Computed values

Task: estimate the SevenNet-0 (machine-learned potential) result for Pb<sub>4</sub>S<sub>2</sub>SeTe in P4mm.
Answer: atomic volume 30.3 Å³/atom

Q: What does SevenNet-l3i5 (machine-learned potential) give for ZnPbF6 in R-3?
A: The atomic volume is 15.2 Å³/atom.
When it is measured, the volume is 13.86 Å³/atom (diffraction).

Task: estimate the PET-OMat-S (machine-learned potential) result for AlB<sub>5</sub>P<sub>5</sub>As in Pm (+1% uniaxial deformation along [010]).
Answer: atomic volume 13.5 Å³/atom

Task: estimate the HSE result for Bi<sub>2</sub>Pd<sub>4</sub>Zr<sub>3</sub>As<sub>2</sub> in I-42m.
Answer: atomic volume 22.0 Å³/atom